Simulation summary

At the DFT-PBE level, YRh₃C [Pm3̄m] (uniaxially strained by +1.5% along [111]) shows a strain-induced change in total energy of 2.128 meV atom⁻¹ and a σ_uniaxial (tensile > 0) of 3.136 GPa.
At the DFT-PBEsol level, rock-salt CsH [Fm-3m] shows a total (electronic + ionic) dielectric constant of 9.7.
At the AM05 level, K₂MgH₄ [I4/mmm] shows a volume of 15.7 A^3/atom. Experiment gives it a volume of 15.82 Å³/atom (diffraction).
At the DFT-PBE level, IrCo₂NiAl₄ [Pmmm] ((001)-plane biaxial strain: -1.5%) shows a DOS within ~0.2 eV of E_F of 0.426 states/eV per atom, a degree of spin polarisation around E_F of 17.06 % and a maximum local spin moment of 0.379 Bohr magnetons.
At the PET-MAD-S 1.6 (machine-learned potential) level, YAl₄N₅ [R3̄m] shows a C44 of 150.0 GPa, a ν_VRH of 0.219, a longitudinal wave velocity of the polycrystalline aggregate of 9.559 km s⁻¹, a polycrystalline shear wave velocity of 5.734 km s⁻¹ and an elastic Debye temperature θ_D of 892.2 K.
At the PET-MAD-S 1.6 (machine-learned potential) level, 4H-SiC shows a Hill-averaged shear modulus G_H of 172.1 GPa, a Hill Young's modulus E_H of 403.8 GPa, a C11 of 457.6 GPa, a C12 of 107.7 GPa, a C13 of 54.70 GPa and a C33 of 503.5 GPa. Experiment gives it a Young's modulus of 434 GPa (4-layer polytype, ceramic, mixed 4H/6H, powder with 0.98 wt% O, 3.12 g/cm3), a C11 of 502 GPa (hexagonal (4H, 6H), single crystal, one value given for both 4H and 6H), a C12 of 95 GPa (hexagonal (4H, 6H), single crystal, one value given for both 4H and 6H), a C13 of 56 GPa (hexagonal (4H, 6H), single crystal, one value given for both 4H and 6H) and a C33 of 565 GPa (hexagonal (4H, 6H), single crystal, one value given for both 4H and 6H). Experiment gives SiC (hexagonal (α)) a shear modulus of 192 GPa (ceramic, 293 K, high purity, hot-pressed powder).
At the DFT-PBEsol level, Al₅P₄As [I4̄] ((001)-plane biaxial strain: -1%) shows a hole conductivity effective mass (directional harmonic mean) of 0.329 mₑ, a strain-induced change in total energy of 1.668 meV atom⁻¹ and an average in-plane stress (tensile positive) of -1.256 GPa.
At the DFT-r2SCAN level, PbSnTe₂ [P4/mmm] (uniaxially strained by +2.4% along [001]) shows a volume of 34.4 A^3/atom.
According to DFT-PBEsol, FePt2Ni9 [P4/mmm] has a formation enthalpy of -0.07 eV atom⁻¹.
According to PBE+D3(BJ), HAuO2 [Pmn21] (at 10 GPa) has a DOS within ~0.2 eV of E_F of 0.395 states/eV per atom.
According to DFT-r2SCAN, LaCu₂Si₂ [I4/mmm] (uniaxially strained by +1.5% along [110]) has a cell length a of 4.172 Å, a lattice constant c of 9.846 Å, a density ρ of 6.243 g/cm3, a mean nearest-neighbour distance of 2.577 Å, a shortest La nearest-neighbour distance of 3.167 Å and a distance from lanthanum to the furthest atom in its first coordination sphere of 3.227 Å. Measurements on unstrained LaCu2Si2 (ThCr2Si2 type, I4/mmm) find a = 4.152, c = 9.932 Å (powder, 300 K, X-ray diffraction).
According to DFT-r2SCAN, Sc₂AlN₃ [Immm] (ε_biax = +1% in the (001) plane, all other strains zero) has a mean nearest-neighbour distance of 2.141 Å, a shortest Sc nearest-neighbour distance of 2.176 Å and a distance from scandium to the furthest atom in its first coordination sphere of 2.256 Å.
At the DFT-PBE level, Si₃P₄ [I4̄3d] shows a calculated band-gap energy of 0.00 eV.
According to PBE0@PBE, ZrMoO5 [Pm] (-2% biaxial strain in the (010) plane) has a calculated direct band gap of 3.049 eV.
According to DFT-PBEsol, Mg2GeSiN4 [Pc] has a total (electronic + ionic) dielectric constant of 9.0.
At the vdW-DF2 level, NbW₃S₇Se [Pm] (under uniaxial strain of +1.5% in the [010] direction, other dimensions fixed) (remark: doubtful) shows a DOS within ~0.4 eV of E_F of 0.234 states/eV per atom.
At the PET-MAD-S 1.6 (machine-learned potential) level, HfZrVN₃ [P3m1] (+2.25% shear, axes [112̄0] and [0001]) shows a strain-induced change in total energy of 3.018 meV atom⁻¹ and a shear stress of 3.999 GPa.
At the revPBE+D3 level, Mg6CdZnO8 [Cmmm] (remark: doubtful) shows a hole conductivity effective mass (directional harmonic mean) of 0.740 mₑ.
At the CHGNet 0.3.0 (machine-learned potential) level, GeZrO₃ [Amm2] (remark: without LO-TO splitting) shows a top zone-centre optical mode of 601 cm-1.
At the PET-OMAD-S (machine-learned potential) level, HfSnS₄ [Pmma] shows a volume of 24.7 A^3/atom.
According to DFT-PBEsol, MgCd3Cu2O6 [P3m1] (+1.6% biaxial strain in the (0001) plane, other dimensions held) has a DOS within ~0.4 eV of E_F of 0.305 states/eV per atom, a strain-induced change in total energy of 4.493 meV atom⁻¹ and an average in-plane stress (tensile positive) of 3.590 GPa.
According to DFT-PBE, TiAgAl₂ [Fm3̄m] has a minimum optical phonon frequency ω_min at the Γ point (imaginary modes negative) of 146.1 cm-1.
According to DFT-PBE, RbAsF₆ [R3̄] (uniaxially strained by -1.6% along [0001]) has a cell length a of 5.689 Å, a density ρ of 3.187 g/cm3, a mean nearest-neighbour distance of 1.926 Å, a shortest Rb nearest-neighbour distance of 2.974 Å and a distance from rubidium to the furthest atom in its first coordination sphere of 2.974 Å.
According to SevenNet-l3i5 (machine-learned potential), Ta3NbC4 [P2/c] has a Hill-averaged shear modulus G_H of 158.6 GPa, a Hill Young's modulus E_H of 407.9 GPa, a highest zone-center phonon frequency of the computed cell of 636.1 cm-1, a relative energy E_rel (reference: I4/mmm ordering) of -0.407 meV atom⁻¹, a ν_VRH of 0.286 and a longitudinal wave velocity of the polycrystalline aggregate of 6.487 km s⁻¹.
According to DFT-PBEsol, fluorite-type CoSi₂ has a DOS within ~0.2 eV of E_F of 0.339 states/eV per atom and a mean Fermi velocity ⟨v_F⟩ of 7.546 10⁵ m/s.
At the PBE+D3(BJ) level, In4Ga2N3As3 [Cm] shows a DOS within ~0.4 eV of E_F of 0.154 states/eV per atom.
According to PET-OMat-S (machine-learned potential), WGe₂SiO₈ [Cmm2] has a B_0 of 228 GPa.
According to MACE-MPA-0 (machine-learned potential), Ba₂TiTaO₆ [P4/mmm] ((100)-plane biaxial strain: +1.2%) has a strain-induced change in total energy of 3.246 meV atom⁻¹ and an average in-plane stress (tensile positive) of 3.077 GPa.
At the DFT-PBEsol level, WO₃ [P4̄2₁m] (uniaxially strained by +1% along [110]) shows a volume of 13.9 A^3/atom. Experiment gives unstrained WO3 (P21/c) a volume of 13.22 Å³/atom (diffraction).
At the DFT (LDA) level, TaWSSe₃ [P3m1] shows a DOS within ~0.2 eV of E_F of 0.451 states/eV per atom.
At the HSE06@PBE level, cubic SrHfO₃ shows a calculated direct band gap of 5.874 eV. Measurements on SrHfO3 (Pnma) find a band gap of 6.1 eV (film, spectroscopic ellipsometry).
According to DFT (LDA), K₂TaNbO₆ [P4/mmm] has a cell length a of 3.953 Å, a lattice constant c of 7.906 Å, a density ρ of 6.024 g/cm3, a mean nearest-neighbour distance of 2.139 Å, a shortest O nearest-neighbour distance of 1.976 Å and a distance from oxygen to the furthest atom in its first coordination sphere of 1.977 Å.